Computed values

Formula & Symmetry & Case & experimental value & Method & Remark & Result \\
\hline
rhombohedral Al$_5$As$_6$In & R3 & neutral As-site vacancy (site 1 of 4), 24-atom cell & - & HSE06 & doubtful & computed widest band gap in the vicinity of the Fermi level 0.844 eV; total magnetization of the cell 1 μB \\
HfTa5Mo4 & P4/mmm & - & - & PBEsol & - & mean atomic volume 16.9 A^3/atom \\
monoclinic ordered Al$_{1.5}$Ga$_{0.5}$S$_3$ & Cm & - & - & SevenNet-0 (machine-learned potential) & - & mean atomic volume 25.0 A^3/atom \\
tetragonal B$_2$FeMnSc & I$\bar{4}$m2 & Cl replacing B, 10% Cl & - & LDA & - & density of electronic states g(E) within roughly 0.4 eV on either side of the Fermi level 0.608 states/eV per atom; spin polarization ratio near the Fermi energy 4.56 %; total magnetization of the cell 14.36 μB; maximum local spin moment 1.879 μB \\
AlNi$_2$Ta & - & slab model of the (110) surface, about 13 Å thick, with Co for the outermost Ni & - & HSE06 & - & density of electronic states g(E) within roughly 0.2 eV on either side of the Fermi level 0.411 states/eV per atom \\
cubic Cu$_4$ZnZr & F$\bar{4}$3m & neutral Zr-site vacancy, 24-atom cell & - & HSE06 & - & density of electronic states g(E) within roughly 0.4 eV on either side of the Fermi level 0.365 states/eV per atom \\
HfTiTa2Ge2 & I4mm & (100) surface, 7.6 Å film & - & r2SCAN+SOC & doubtful: it includes the strain energy of another functional's geometry & surface energy γ 2.40 J/m^2 \\
trigonal Ag$_2$Cu & P3m1 & Au replacing Ag (site 6 of 6), 1 in 24 & - & r2SCAN & - & unit-cell edge length a 2.828 Å; cell length c 20.14 Å; average distance from the dopant site to its 12 nearest neighbors 2.819 Å; per-atom volume change ΔV/V$_0$ 0.076 % \\
orthorhombic ordered Sr$_{1.5}$Ca$_{0.5}$GeO$_4$ & Amm2 & - & - & vdW-DF3-opt2 & doubtful: it includes the strain energy of another functional's geometry & Ca$_2$GeO$_4$–Sr$_2$GeO$_4$ mixing energy (I4/mmm endmembers as reference) 8.265 meV/atom \\
orthorhombic ordered K$_{0.6}$Na$_{0.4}$I & Immm & (100) surface plane, 9.5 Å film & - & PBEsol & - & surface energy γ 0.20 J/m^2 \\
monoclinic PtTe$_6$V$_2$ & C2/m & two-dimensional (2D) nanosheet, 1 layer & - & r2SCAN+D3(BJ) & - & cleavage energy E$_{cl}$ 0.48 J/m^2 \\
orthorhombic Al$_4$CoNi$_3$ & Pmmm & - & - & SOGGA & - & density of electronic states g(E) within roughly 0.4 eV on either side of the Fermi level 0.504 states/eV per atom \\
tetragonal digallium pentatelluride & I4/m & - & Ga2Te5 (I4/m): smallest direct gap 1.36 eV (film, optical absorption corrected for scattering) & DD-r2SCANH & - & computed widest band gap in the vicinity of the Fermi level 1.663 eV; computed ε(lowest unoccupied) − ε(highest occupied) 1.663 eV \\
La2PdAu3Ge4 & P-4m2 & - & - & PBEsol & - & density of electronic states g(E) within roughly 0.4 eV on either side of the Fermi level 0.439 states/eV per atom \\
orthorhombic PtSSi & Pca2$_1$ & (100) surface plane, 5.8 Å film & - & EV93 & doubtful & computed E$_g$ 1.63 eV \\
BaCaZn & C2/m & (010) surface, 8.9 Å film & - & r2SCAN+SOC & doubtful: it includes the strain energy of another functional's geometry & surface energy γ 0.45 J/m^2 \\